| Formula | Symmetry | System | Method | Remark | Highest phonon wavenumber at q = 0 (without LO–TO splitting) [cm⁻¹] | lab value |
|---|---|---|---|---|---|---|
| NaLi₂ | Fd3̄m | at 2.5 GPa | PET-OMat-S (machine-learned potential) | without LO-TO splitting | 427 | - |
| NbMoN2 | P63/mmc | - | PET-OMAD-S (machine-learned potential) | without LO-TO splitting | 580 | - |
| SnSiGe₂ | P3m1 | - | r²SCAN | without LO-TO splitting | 385 | - |
| SnSeTe | - | sheet, +3.6% biaxial strain in its plane | MACE-MPA-0 (machine-learned potential) | without LO-TO splitting | 183 | - |
| Pb2MgS2Se | P-3m1 | - | SevenNet-l3i5 (machine-learned potential) | without LO-TO splitting | 237 | - |
| HgZnS₂ | P3m1 | - | SevenNet-l3i5 (machine-learned potential) | without LO-TO splitting | 310 | - |
| In₂PAs | P4̄m2 | +1.5% uniaxial strain along [001] | GFN1-xTB (tight binding) | without LO-TO splitting | 325 | - |
| MoRu | P6̄m2 | - | r²SCAN | without LO-TO splitting | 141 | - |
| low cristobalite (SiO₂) | - | -1% biaxial strain in the (100) plane | PBEsol | without LO-TO splitting | 1182 | unstrained SiO2 (P41212): highest zone-centre phonon = 1196 cm⁻¹ (powder, infrared spectroscopy) |
| cuprite (Cu₂O) | - | - | PBE | without LO-TO splitting | 609 | highest zone-centre phonon = 605 cm⁻¹ (cuprite, single crystal, infrared reflectance with Kramers-Kronig transformation) |
| MgZn₄S₄Se | R3m | - | PBEsol | without LO-TO splitting | 387 | - |
| ZrO₂ | Fm3̄m | on the lattice of CeO2 | PBEsol | without LO-TO splitting | 417 | unstrained ZrO2 (monoclinic, P21/c): highest zone-centre phonon = 753 cm⁻¹ (powder, Raman spectroscopy) |
| Ba₂SnRuO₆ | Fm3̄m | - | SevenNet-l3i5 (machine-learned potential) | without LO-TO splitting | 699 | - |
| CdHgSe₂ | P4̄m2 | - | LDA | without LO-TO splitting | 189 | - |
| beta-tin Ge | - | - | GFN1-xTB (tight binding) | without LO-TO splitting | 76 | Ge (Fd-3m): highest zone-centre phonon = 301 cm⁻¹ (Raman spectroscopy) |
| HgF₂ | Fm3̄m | at 2.5 GPa | PBEsol | without LO-TO splitting | 250 | - |
| MgCdZnO₃ | P3m1 | - | PBEsol | without LO-TO splitting | 608 | - |
| NiClI | R3m | at 4 GPa | PET-OMat-S+D3(BJ) (machine-learned potential) | without LO-TO splitting | 249 | - |
| Ga₅AlSb₆ | C222 | - | PET-MAD-S 1.6 (machine-learned potential) | without LO-TO splitting | 313 | - |
| Ge₂SnN₄ | Cc | - | PET-OMat-S (machine-learned potential) | without LO-TO splitting | 814 | - |
| Fe₂CoAl | P4/mmm | - | PET-OMat-S (machine-learned potential) | without LO-TO splitting | 355 | - |
| MgZnPt6O8 | Pm-3 | - | MACE-MPA-0 (machine-learned potential) | without LO-TO splitting | 551 | - |
| KBiO₂ | R3̄m | - | PET-MAD-S 1.6 (machine-learned potential) | without LO-TO splitting | 408 | - |
| Pb₂MgSe₂Te | P3̄m1 | +2.4% uniaxial strain along [0001], other dimensions held | PBEsol | without LO-TO splitting | 207 | - |